First-principles data

Compound & Symmetry & System & Theory & K$_0$ [GPa] & expt. \\
\hline
YCuAs$_2$ & P4/nmm & - & PET-OMAD-S (machine-learned potential) & 94 & - \\
Nb$_3$MoN$_4$ & P$\bar{6}$m2 & - & SevenNet-0 (machine-learned potential) & 278 & - \\
zincblende boron phosphide & F$\bar{4}$3m & - & DFT-PBEsol & 169 & bulk modulus 173 GPa \\
B2 RuAl & Pm-3m & at 6 GPa & PET-OMAD-S (machine-learned potential) & 231 & RuAl (Pm-3m) at ambient pressure: bulk modulus 208 GPa \\
Lu3PbC & Pm-3m & - & DFT-PBEsol & 91 & - \\
C40 TaSi2 & P6222 & - & PET-OMAD-S (machine-learned potential) & 179 & bulk modulus 192.5 GPa (295 K, resonant ultrasound spectroscopy) \\
TiNbN2 & P-6m2 & - & DFT-PBEsol & 304 & - \\
SrAlSiH & P3m1 & - & DFT-PBEsol & 55 & - \\
CSi$_3$ & P$\bar{4}$m2 & - & DFT-PBEsol & 128 & - \\
NbWC & Pmn2$_1$ & - & DFT-PBEsol & 302 & - \\
NaZnGe & P4/nmm & - & DFT-r2SCAN & 38 & - \\
zinc-blende AlP & F-43m & - & DFT-PBEsol & 87 & bulk modulus 95 GPa \\
TaN (tantalum mononitride) & P6$_3$/mmc & - & DFT-PBEsol & 365 & TaN (phase not stated): bulk modulus 288 GPa \\
TiNbCAs & P4/mmm & - & r2SCAN+D3(BJ) & 194 & - \\
B2 ScAg & Pm-3m & - & DFT-PBEsol & 92 & - \\
Li$_4$Zn$_4$PN$_3$ & P$\bar{4}$3m & - & DFT-PBEsol & 103 & - \\
RuCuAl$_2$ & P4/mmm & - & DFT-r2SCAN & 173 & - \\
MoCo$_2$Al & P4/mmm & - & DFT-r2SCAN & 238 & - \\
PbTe & Fm-3m & on the lattice of BaTe & rev-vdW-DF2 & 14 & unstrained PbTe (rock salt, Fm-3m): bulk modulus 40.85 GPa (single crystal, from stiffness constants) \\
Ba$_4$S$_3$O & Pm$\bar{3}$m & - & PET-OMAD-S (machine-learned potential) & 49 & - \\
B2 AuMg & Pm-3m & - & DFT-PBEsol & 94 & - \\
ordered SrSe$_{0.25}$S$_{0.75}$ & Pm$\bar{3}$m & - & PET-OMAD-S (machine-learned potential) & 48 & - \\
ordered Ge$_{0.25}$Si$_{0.75}$ & P3m1 & under biaxial strain of -2% in the (0001) plane & DFT-PBEsol & 100 & - \\
AlBNP & P3m1 & uniaxially strained by -1% along [11$\bar{2}$0] & DFT-PBEsol & 175 & - \\